Calculated properties

* ordered HfSnS2.5SeTe0.5 (P1, No. 1): LDA (remark: doubtful: it includes the strain energy of another functional's geometry) formation energy -0.86 eV/atom
* LaGa2 (P6/mmm, No. 191), O_i^0 center, 24-atom supercell: r2SCAN+D4 electronic DOS in a window of about ±0.4 eV centered on the Fermi energy 0.418 states/eV per atom
* AgBiO2 (C2/m, No. 12): HSE06 calculated band gap 2.11 eV
* (11-20)-oriented In2GaSbAs2 surface (P3m1, No. 156), film 6.5 angstroms in thickness: PW91 IP 4.78 eV
* ordered Sc0.8In0.2N (C2/m, No. 12): GGA-PBEsol softest optical mode frequency at q = 0 (negative if unstable) 127.6 cm^-1
* ordered SnS0.5Se1.5 (Pc, No. 7), 2D sheet, 2 layers thick: LDA calculated direct gap E_g,dir 0.783 eV
* wurtzite GaN, H_i^0 center, Ga-rich chemical potentials, 36 atoms per supercell, biaxial ε_∥ = +2% in (0001): r2SCAN+D3(BJ) ΔE_f 2.97 eV
* Cs4Ag3AuO4 (Fmm2): GGA-PBEsol formation energy -0.81 eV/atom
* Ga2TeSe (P63mc): r²SCAN calculated widest DOS gap near the Fermi level E_F 0.926 eV, calculated energy separation between the highest filled and lowest empty states 0.926 eV [expt.: GaTe0.5Se0.5 (alloy, monoclinic, C2/m): band gap 1.8 eV (nanostructure, photoluminescence)]
* CaAg, (001)-cut slab, about 14 Å thick, with gold in place of the outermost silver: PBEsol+D3(BJ) vacuum work function 3.09 eV
* ordered Sn0.75Si0.25O2 (C2/m, No. 12): GGA-PBE cell parameter a 9.243 angstrom, cell length b 6.224 angstrom, lattice parameter c 4.731 angstrom
* (11-20)-oriented Ga2Al2N3P surface (P3m1, No. 156), film 8.3 angstroms in thickness: LDA EA 4.15 eV
* cubic perovskite CsPbF3: GGA-PBEsol cell parameter a 4.805 angstrom, ρ 5.945 g/cm^3, mean nearest-neighbor separation 2.601 angstrom, mean separation ⟨d⟩ between lead and its 6 closest neighbors 2.402 angstrom [expt.: a = 4.775 Å (diffraction), density 6 g/cm³]
* YSc2AlN4 (P2/m, No. 10), Hf_Y center, 1/4 substitution: GGA-PBE cell parameter a 5.524 angstrom, cell length b 3.190 angstrom, lattice parameter c 5.554 angstrom, average nearest-neighbor distance at the 6-coordinate dopant site 2.212 angstrom, ΔV_atom/V_atom -2.008 %
* ordered W0.5Mo0.5O3 (Pm, No. 6), 2D sheet, 2 layers thick: r²SCAN (remark: doubtful) IP 9.11 eV
* PdNiGeSi (Pmc21), (010) surface, 11.8 Å film: GGA-PBEsol mean nearest-neighbor separation 2.349 angstrom, z_max − z_min of the slab's atomic positions 10.64 angstrom, shortest interatomic distance 2.281 angstrom